TiRu2 (#187)
functional: vdW-DF3-opt2
DOS within ~0.2 eV of EF: 1.255 states/eV per atom

WMo2 (#129)
functional: LAK
remark: doubtful
DOS within ~0.2 eV of EF: 0.468 states/eV per atom

rock-salt HfN (Fm-3m)
functional: r2SCAN
DOS within ~0.2 eV of EF: 0.296 states/eV per atom
average electron speed at the Fermi level: 11.15 10⁵ m/s
ħω_p (directional average): 9.360 eV
direction-averaged ρλ: 6.508 10⁻¹⁶ Ω m²
expt.: HfN (Fm-3m): plasma energy 8.01 eV (film, 295 K, Drude-Lorentz fit to published optical spectra)

PtIr2 (P-3m1)
functional: r2SCAN
DOS within ~0.2 eV of EF: 1.137 states/eV per atom
average electron speed at the Fermi level: 4.980 10⁵ m/s
polycrystalline shear modulus in the Voigt-Reuss-Hill approximation: 162.0 GPa
Young's modulus (Voigt–Reuss–Hill average): 418.8 GPa
single-crystal elastic constant C11: 575.4 GPa
single-crystal elastic constant C12: 239.3 GPa

Ti3Mo5 (#99)
functional: HSEsol+SOC
remark: doubtful
DOS within ~0.2 eV of EF: 0.700 states/eV per atom

TaSi (#62), -1% uniaxial strain along [001]
functional: HSE06
DOS within ~0.2 eV of EF: 0.408 states/eV per atom
energy difference ΔE with respect to the unstrained lattice: 1.799 meV per atom
tension-positive uniaxial stress: -3.782 GPa

Ta4Mo3 (#191)
functional: r²SCAN+SOC
DOS within ~0.2 eV of EF: 0.900 states/eV per atom

Ti6Si2C (#123)
functional: PBEsol
DOS within ~0.2 eV of EF: 1.088 states/eV per atom
polycrystalline shear modulus in the Voigt-Reuss-Hill approximation: 70.54 GPa
Young's modulus (Voigt–Reuss–Hill average): 183.5 GPa
single-crystal elastic constant C11: 258.9 GPa
single-crystal elastic constant C12: 112.5 GPa
single-crystal elastic constant C13: 112.5 GPa

Zr2LiAu (#123), on the lattice of Zr2PdAu
functional: PBEsol
DOS within ~0.2 eV of EF: 1.020 states/eV per atom
average electron speed at the Fermi level: 3.901 10⁵ m/s
ħω_p (directional average): 5.454 eV
unscreened plasma energy in the basal plane: 5.546 eV
c-axis Drude plasma frequency: 5.263 eV
direction-averaged ρλ: 7.827 10⁻¹⁶ Ω m²

Nb3Pd2 (#139), -1.5% biaxial strain in the (001) plane
functional: AM05
DOS within ~0.2 eV of EF: 0.725 states/eV per atom

Pd2Cu2Zn (#139)
functional: WC
DOS within ~0.2 eV of EF: 0.252 states/eV per atom

TiMoGe2Si2 (Amm2), +2% uniaxial strain along [001]
functional: MS2
DOS within ~0.2 eV of EF: 0.414 states/eV per atom

WMo2Ta (P4/mmm), on the lattice of WMo2Cr
functional: HSE06
DOS within ~0.2 eV of EF: 0.313 states/eV per atom
average electron speed at the Fermi level: 9.600 10⁵ m/s

ScHf2B6 (#191)
functional: HSE12s
DOS within ~0.2 eV of EF: 0.128 states/eV per atom

CuPt4Al5 (#83)
functional: LDA+SOC
DOS within ~0.2 eV of EF: 0.329 states/eV per atom

MgLaAg2Zn2 (#164)
functional: AM05
DOS within ~0.2 eV of EF: 0.683 states/eV per atom